[DSH] magnesium titanium oxide (Mg6TiO8) (space group Fm-3m, #225), uniaxial strain ∥ [001]: -0.75%: calculated band gap = 7.74 eV
[LC-ωPBE] LaYGeMoO8 (space group I-4) (remark: doubtful: the cell is unstable against strain in DFT): elastic constant C11 = 235.7 GPa, elastic constant C12 = 136.7 GPa, elastic constant C13 = 90.61 GPa, elastic constant C33 = 209.2 GPa, elastic constant C44 = 38.62 GPa
[LDA] ordered CaSn0.5Ge0.5S2 (space group P2/m, #10): hole mass (harmonic mean over directions) = 0.361 m_e, shear modulus (Hill average) = 41.01 GPa, Young's modulus (Hill average) = 102.4 GPa, Poisson's ratio (Hill average) = 0.248, longitudinal speed of sound in a polycrystal = 5.672 km/s
[r2SCAN] lanthanum molybdenum nitride (LaMoN3) (space group Pmc21, #26): mean electron effective mass = 0.60 m_e
[AM05] ordered AlAs0.5Sb0.5 (space group P4/nmm, #129) (remark: without LO-TO splitting): highest zone-center phonon frequency = 276 cm-1
[PET-MAD-S 1.6+D3(BJ) (machine-learned potential)] CaHgAs (space group P-1): highest zone-centre vibration of the computed cell = 201.8 cm⁻¹
[SevenNet-0 (machine-learned potential)] HgSe4SiTl2 (space group I-42m, #121), strained +1.2% in shear between [110] and [001] (remark: without LO-TO splitting): highest zone-center phonon frequency = 350 cm-1
[HSE06] rocksalt CdO: calculated band gap = 0.89 eV; vs experiment: optical gap 2.5 eV
[r2SCAN+rVV10] aluminum silicide (Al6Si5) (space group R-3c, #167): volume = 19.2 Å³/atom
[LDA] intermetallic LaYCuZn (space group F-43m, #216): density of states within about 0.2 eV of the Fermi level = 0.996 states/eV per atom, mean Fermi velocity = 3.279 10⁵ m/s
[CAM-B3LYP+SOC] ordered Al1.5Ga0.5SbBi (space group Fmm2, #42), uniaxial ε_[010] = -3%, ε⊥ = 0 (remark: without LO-TO splitting): highest zone-center phonon frequency = 343 cm-1
[r2SCAN+D3(BJ)-ATM] intermetallic NbAl (space group Fd-3m, #227) (remark: doubtful): mean Fermi velocity = 4.546 10⁵ m/s
[r2SCAN+rVV10] CdI2-type HfS2: calculated smallest direct gap = 2.210 eV
[PBEsol] magnesium lanthanum iron oxide (MgLa2FeO6) (space group R-3, #148): net magnetic moment = 0.20 μB/atom
[MACE-MPA-0 (machine-learned potential)] titanium gallium carbide (Ti6GaC) (space group R-3, #148): bulk modulus = 122 GPa
[r2SCAN] intermetallic ZrRhAu2 (space group P4/mmm, #123): density of states within about 0.2 eV of the Fermi level = 0.987 states/eV per atom, mean Fermi velocity = 2.455 10⁵ m/s
[mBEEF] intermetallic CaLa2Al2 (space group Cmmm, #65): density of states within about 0.2 eV of the Fermi level = 1.165 states/eV per atom
[r2SCAN] titanium tantalum gallium carbide (TiTaGaC) (space group P-3m1, #164): volume = 13.9 Å³/atom
[PBEsol] intermetallic Ti5Pt (space group Cmmm, #65): density of states within about 0.2 eV of the Fermi level = 1.279 states/eV per atom, shear modulus (Hill average) = 39.33 GPa, Young's modulus (Hill average) = 108.0 GPa, Poisson's ratio (Hill average) = 0.374, longitudinal speed of sound in a polycrystal = 5.082 km/s, transverse speed of sound in a polycrystal = 2.283 km/s
[r2SCAN] AsB5Bi2P2 (space group C2, #5), at a pressure of 20 GPa: lattice constant a = 10.57 Å, lattice constant b = 4.747 Å, lattice constant c = 7.468 Å, density = 7.597 g/cm³, mean distance to the nearest neighbour = 1.974 Å, shortest distance from Bi to its first shell of neighbours = 2.228 Å
[HSE06+D3(BJ)] BrNZr (space group R-3m, #166): lowest optical phonon at the zone centre (negative if imaginary) = 90.30 cm⁻¹
[PET-OMat-S (machine-learned potential)] intermetallic ScPt2Sn (space group P4/mmm, #123): volume = 18.3 Å³/atom; vs experiment: ScPt2Sn (Fm-3m): volume 17.28 Å³/atom (diffraction)
[PBEsol] tantalum tungsten nitride (TaWN) (space group P31m, #157) (remark: without LO-TO splitting): highest zone-center phonon frequency = 670 cm-1
[r2SCAN+rVV10] lanthanum yttrium oxide (La5YO9) (space group P3m1, #156) (remark: doubtful): hole mass (harmonic mean over directions) = 2.487 m_e
[PBEsol] intermetallic ScRh2Ag (space group P4/mmm, #123): lowest optical phonon at the zone centre (negative if imaginary) = 114.8 cm⁻¹, resistivity from phonons at 300 K (in the basal plane) = 24.81 μΩ cm, resistivity from phonons at 300 K (along c) = 29.04 μΩ cm, electron-phonon coupling constant λ = 0.484, electrons' mean free path at 300 K = 3.220 nm
[r2SCAN] Cd3Zn4Se7 (space group R3m), +2% biaxial strain in the (0001) plane: lowest optical phonon at the zone centre (negative if imaginary) = 21.89 cm⁻¹
[MACE-MPA-0 (machine-learned potential)] lanthanum rhodium germanide (La2Rh3Ge) (space group R-3m, #166) (remark: without LO-TO splitting): highest zone-center phonon frequency = 210 cm-1
[HSE06] Ba2AlTaO6 (space group Fm-3m): formation energy = -3.15 eV/atom
[PBEsol] ordered PbGe3.5Si0.5 (space group Cm, #8): density of states within about 0.4 eV of the Fermi level = 0.126 states/eV per atom, highest zone-centre vibration of the computed cell = 359.8 cm⁻¹
[r2SCAN] COZr2 (space group R-3m, #166), uniaxial strain ∥ [0001]: -1%: resistivity times mean free path, ρλ (in the basal plane) = 9.550 10⁻¹⁶ Ω m², resistivity times mean free path, ρλ (along c) = 29.10 10⁻¹⁶ Ω m², energy relative to the unstrained cell = 1.046 meV/atom, uniaxial stress, positive in tension = -2.670 GPa
[r2SCANh] ordered MgP0.5Sb1.5 (space group Cmc21, #36): volume = 31.0 Å³/atom
[PET-OMAD-S (machine-learned potential)] intermetallic LaAuAl5 (space group P4/mmm, #123): volume = 19.5 Å³/atom